First-principles data

With r2SCAN, we obtain for orthorhombic Ti₆CoN₄ (Cmcm) an enthalpy of formation of -1.55 eV per atom. Calculations on tetragonal PbSr₃SeS₃ (P4/mmm) with HSE06 yield a calculated VBM–CBM gap of 1.61 eV. With r2SCAN, we obtain for orthorhombic Nb₂Au₃Cu₃Se₈ (P222) a density ρ of 6.62 g/cc, an energy above the lowest-energy combination of other phases of 21 meV per atom and a cohesive energy per atom of 3.95 eV per atom. Calculations on HfGe (Cmcm) with r2SCAN yield a spin polarization of the current (negative for minority spin) of 0.00 %, an ω_p,min over all directions of 3.39 eV, a maximum plasma frequency over all directions of 4.07 eV, a product of bulk resistivity and electron mean free path of 21.2 10⁻¹⁶ Ω m², a ρλ along the best axis of 19.0 10⁻¹⁶ Ω m² and a worst-axis ρλ product of 27.0 10⁻¹⁶ Ω m². Calculations on trigonal Cd₅Se₄S (P3m1) with r2SCAN's bands fitted to HSE06's (with spin-orbit coupling) yield a band gap used in the calculation (HSE06 with spin-orbit coupling) of 1.45 eV. With r2SCAN, we obtain for orthorhombic Pt₃CaO₆ (Immm) a r2SCAN Boltzmann-transport lattice thermal conductivity κ_l along the best-conducting direction at 300 K of 12.74 W/m·K and a lattice heat conductivity over linear thermal expansivity (λ_lat/α) at 300 K with the r2SCAN functional of 1.52 MW/m. With r2SCAN+U, we obtain for hexagonal Ti₂ZrO₃ (P6̄2m) a V/N of 11.4 A^3/atom. With HSE06, we obtain for ZrTiO4 (P2/c) a calculated VBM–CBM gap of 4.74 eV. In the lab, ZrTiO4 (alloy, Pbcn) shows a band gap of 3.65 eV (diffuse reflectance at room temperature).